Computed values

Ti7P3 (P63mc) was studied in PET-OMat-S (machine-learned potential), where its elastic constant C44 equals 70.78 GPa, its Poisson's ratio (Hill average) equals 0.281, its longitudinal speed of sound in a polycrystal equals 7.093 km/s, its transverse speed of sound in a polycrystal equals 3.915 km/s and its elastic Debye temperature equals 523.5 K.
Within SevenNet-0 (machine-learned potential), B2Al2NP3 (P3m1) is found to have an elastic constant C44 of 34.11 GPa, a Poisson's ratio (Hill average) of 0.337, a Vickers hardness (empirical estimate) of 5.741 GPa, a longitudinal speed of sound in a polycrystal of 7.448 km/s, a transverse speed of sound in a polycrystal of 3.691 km/s and an elastic Debye temperature of 517.0 K.
CuPd2Pt (P4/mmm) was studied in EAM (force field), where its elastic constant C44 equals 88.21 GPa, its Poisson's ratio (Hill average) equals 0.368, its longitudinal speed of sound in a polycrystal equals 4.595 km/s, its transverse speed of sound in a polycrystal equals 2.101 km/s and its elastic Debye temperature equals 293.4 K.
Pd3CoHf8 (P4/mmm) was studied in MACE-MPA-0 (machine-learned potential), where its elastic constant C44 equals 69.36 GPa, its Poisson's ratio (Hill average) equals 0.328, its longitudinal speed of sound in a polycrystal equals 3.986 km/s, its transverse speed of sound in a polycrystal equals 2.018 km/s and its elastic Debye temperature equals 252.1 K.
Within MEAM (force field), Fe4Mn3 (I4/mmm) is found to have an elastic constant C44 of 100.1 GPa, a Poisson's ratio (Hill average) of 0.302, a longitudinal speed of sound in a polycrystal of 5.619 km/s, a transverse speed of sound in a polycrystal of 2.994 km/s and an elastic Debye temperature of 435.0 K.
Cu3In2Sn3 (R-3m) was studied in MACE-MPA-0 (machine-learned potential), where its elastic constant C44 equals 22.69 GPa, its Poisson's ratio (Hill average) equals 0.398, its longitudinal speed of sound in a polycrystal equals 3.122 km/s, its transverse speed of sound in a polycrystal equals 1.285 km/s and its elastic Debye temperature equals 155.6 K.
Within MACE-MPA-0 (machine-learned potential), Co5MoSi4 (P4/mmm) is found to have an elastic constant C44 of 131.4 GPa, a Poisson's ratio (Hill average) of 0.328, a longitudinal speed of sound in a polycrystal of 7.065 km/s, a transverse speed of sound in a polycrystal of 3.572 km/s and an elastic Debye temperature of 537.4 K.
Within PET-OMAD-S (machine-learned potential), Al3Ga4Sb2As5 (R3m) is found to have an elastic constant C44 of 28.85 GPa, a Poisson's ratio (Hill average) of 0.264, a Vickers hardness (empirical estimate) of 4.938 GPa, a longitudinal speed of sound in a polycrystal of 4.639 km/s, a transverse speed of sound in a polycrystal of 2.626 km/s and an elastic Debye temperature of 299.5 K.
AgPt2La3Mg3 (P-62m) was studied in PET-OMat-S (machine-learned potential), where its elastic constant C44 equals 27.47 GPa, its Poisson's ratio (Hill average) equals 0.341, its longitudinal speed of sound in a polycrystal equals 3.406 km/s, its transverse speed of sound in a polycrystal equals 1.675 km/s and its elastic Debye temperature equals 192.8 K.
Within SevenNet-0 (machine-learned potential), CuAgCo5 (I4mm) is found to have an elastic constant C44 of 63.68 GPa, a Poisson's ratio (Hill average) of 0.360, a longitudinal speed of sound in a polycrystal of 5.277 km/s, a transverse speed of sound in a polycrystal of 2.471 km/s and an elastic Debye temperature of 360.1 K.
Rh5Co (P-3m1) was studied in MACE-MPA-0 (machine-learned potential), where its elastic constant C44 equals 122.2 GPa, its Poisson's ratio (Hill average) equals 0.281, its longitudinal speed of sound in a polycrystal equals 6.277 km/s, its transverse speed of sound in a polycrystal equals 3.464 km/s and its elastic Debye temperature equals 479.0 K.
Within DFT-PBEsol, RhHf (P4/mmm) (on the lattice of TaRh) is found to have an elastic constant C44 of 60.88 GPa, a transverse speed of sound in a polycrystal of 1.893 km/s and an elastic Debye temperature of 256.3 K. As measured, unstrained RhHf (phase not stated) has a Debye temperature of 270 K (calorimetric, annealed 3 h at 1600 C).
In4B2As5Sb (P3m1) was studied in DFT (r2SCAN), where its elastic constant C44 equals 25.43 GPa, its Poisson's ratio (Hill average) equals 0.318, its Vickers hardness (empirical estimate) equals 3.929 GPa, its longitudinal speed of sound in a polycrystal equals 4.202 km/s, its transverse speed of sound in a polycrystal equals 2.172 km/s and its elastic Debye temperature equals 249.2 K.
Cu2Pt5Nb (I4/mmm) was studied in PET-OMAD-S (machine-learned potential), where its elastic constant C44 equals 117.9 GPa, its Poisson's ratio (Hill average) equals 0.322, its longitudinal speed of sound in a polycrystal equals 4.436 km/s, its transverse speed of sound in a polycrystal equals 2.275 km/s and its elastic Debye temperature equals 312.4 K.
sodium chromium disulfide (P-3m1) (on the lattice of NaRhS2) was studied in DFT-PBEsol, where its elastic constant C44 equals 34.60 GPa, its largest spin moment on one atom equals 2.830 μB, its Poisson's ratio (Hill average) equals 0.245, its longitudinal speed of sound in a polycrystal equals 6.005 km/s, its transverse speed of sound in a polycrystal equals 3.491 km/s and its elastic Debye temperature equals 443.9 K. As measured, unstrained NaCrS2 (O3-type layered, rhombohedral, R-3m) has an ordered moment of 3 μB (for Cr, quoted experimental value).
Cu4NiRh5 (P3m1) was studied in SevenNet-0 (machine-learned potential), where its elastic constant C44 equals 48.05 GPa, its Poisson's ratio (Hill average) equals 0.371, its longitudinal speed of sound in a polycrystal equals 5.101 km/s, its transverse speed of sound in a polycrystal equals 2.311 km/s and its elastic Debye temperature equals 328.6 K.
carbon disulfide (P42/mnm) was studied in PET-MAD-S 1.6+D3(BJ) (machine-learned potential) (remark: doubtful: it relaxed to a cell whose proportions differ from the given one's by over 8%), where its elastic constant C44 equals 2.99 GPa and its Poisson's ratio (Hill average) equals 0.233.
ordered Sn0.1Ge0.3Si0.6 (I-4m2) was studied in PET-OMAD-S (machine-learned potential), where its elastic constant C44 equals 49.63 GPa, its Poisson's ratio (Hill average) equals 0.269, its Vickers hardness (empirical estimate) equals 6.114 GPa, its longitudinal speed of sound in a polycrystal equals 5.797 km/s, its transverse speed of sound in a polycrystal equals 3.258 km/s and its elastic Debye temperature equals 385.3 K.
Zn6AgSc (P4/mmm) was studied in SevenNet-0 (machine-learned potential) (remark: doubtful: it relaxed to a cell whose proportions differ from the given one's by over 8%), where its elastic constant C44 equals 11.91 GPa, its Poisson's ratio (Hill average) equals 0.433, its longitudinal speed of sound in a polycrystal equals 3.709 km/s, its transverse speed of sound in a polycrystal equals 1.279 km/s and its elastic Debye temperature equals 171.1 K.
ordered Sr0.5Ca0.5Te2 (P4/nbm) was studied in PET-OMat-S (machine-learned potential), where its elastic constant C44 equals 18.28 GPa, its Poisson's ratio (Hill average) equals 0.257, its longitudinal speed of sound in a polycrystal equals 3.400 km/s, its transverse speed of sound in a polycrystal equals 1.945 km/s and its elastic Debye temperature equals 199.4 K.
B5PN2Sb2 (I-4m2) was studied in PET-OMAD-S (machine-learned potential), where its elastic constant C44 equals 14.48 GPa, its Poisson's ratio (Hill average) equals 0.374 and its Vickers hardness (empirical estimate) equals 7.270 GPa.
Within DFT-PBEsol, MnNi2Li (Fm-3m) is found to have an elastic constant C44 of 100.3 GPa, a largest spin moment on one atom of 3.046 μB, a Poisson's ratio (Hill average) of 0.296, a longitudinal speed of sound in a polycrystal of 5.636 km/s, a transverse speed of sound in a polycrystal of 3.035 km/s and an elastic Debye temperature of 454.1 K.
HgCd2Te3 (P3m1) was studied in DFT (LDA), where its elastic constant C44 equals 12.63 GPa, its Poisson's ratio (Hill average) equals 0.355, its longitudinal speed of sound in a polycrystal equals 3.120 km/s, its transverse speed of sound in a polycrystal equals 1.478 km/s and its elastic Debye temperature equals 153.3 K.
Within DFT-PBEsol, In3GaN4 (I-42m) is found to have an elastic constant C44 of 93.19 GPa, a Poisson's ratio (Hill average) of 0.313, a Vickers hardness (empirical estimate) of 9.446 GPa, a longitudinal speed of sound in a polycrystal of 5.812 km/s, a transverse speed of sound in a polycrystal of 3.034 km/s and an elastic Debye temperature of 415.8 K.
BaVSbO6 (P312) was studied in PET-OMAD-S (machine-learned potential), where its elastic constant C44 equals 32.41 GPa, its Poisson's ratio (Hill average) equals 0.322, its longitudinal speed of sound in a polycrystal equals 5.236 km/s, its transverse speed of sound in a polycrystal equals 2.685 km/s and its elastic Debye temperature equals 364.9 K.
CrFe5Si2 (I4/mmm) was studied in PET-OMat-S (machine-learned potential), where its elastic constant C44 equals 168.0 GPa, its Poisson's ratio (Hill average) equals 0.261, its longitudinal speed of sound in a polycrystal equals 6.493 km/s, its transverse speed of sound in a polycrystal equals 3.693 km/s and its elastic Debye temperature equals 553.7 K.
WTa3Si2C6 (P3m1) was studied in MACE-MPA-0 (machine-learned potential), where its elastic constant C44 equals 41.55 GPa, its Poisson's ratio (Hill average) equals 0.363, its longitudinal speed of sound in a polycrystal equals 5.253 km/s, its transverse speed of sound in a polycrystal equals 2.436 km/s and its elastic Debye temperature equals 350.5 K.
Within MACE-MPA-0 (machine-learned potential), Nb2MoNi (P4/mmm) is found to have an elastic constant C44 of 40.73 GPa, a Poisson's ratio (Hill average) of 0.374, a longitudinal speed of sound in a polycrystal of 5.339 km/s, a transverse speed of sound in a polycrystal of 2.394 km/s and an elastic Debye temperature of 320.9 K.
Pd9Cr2Mg (I4/mmm) was studied in PET-OMat-S (machine-learned potential) (remark: not the ground state), where its elastic constant C44 equals 80.82 GPa, its Poisson's ratio (Hill average) equals 0.286, its longitudinal speed of sound in a polycrystal equals 4.219 km/s, its transverse speed of sound in a polycrystal equals 2.311 km/s and its elastic Debye temperature equals 310.5 K.
Within MACE-MPA-0 (machine-learned potential), CuPt4Ir3 (P4/mmm) (on the lattice of Co3Pt4Cu) is found to have an elastic constant C44 of 208.7 GPa, a Poisson's ratio (Hill average) of 0.338, a longitudinal speed of sound in a polycrystal of 5.528 km/s, a transverse speed of sound in a polycrystal of 2.734 km/s and an elastic Debye temperature of 382.8 K.
Al2GaZnMg (I4mm) was studied in PET-OMAD-S (machine-learned potential), where its elastic constant C44 equals 22.48 GPa, its Poisson's ratio (Hill average) equals 0.330, its longitudinal speed of sound in a polycrystal equals 4.934 km/s, its transverse speed of sound in a polycrystal equals 2.484 km/s and its elastic Debye temperature equals 316.5 K.
Al2Ir2Fe2NiTi (P-4m2) was studied in SevenNet-l3i5 (machine-learned potential) (remark: not the ground state), where its elastic constant C44 equals 104.9 GPa, its Poisson's ratio (Hill average) equals 0.344, its longitudinal speed of sound in a polycrystal equals 5.654 km/s, its transverse speed of sound in a polycrystal equals 2.761 km/s and its elastic Debye temperature equals 392.9 K.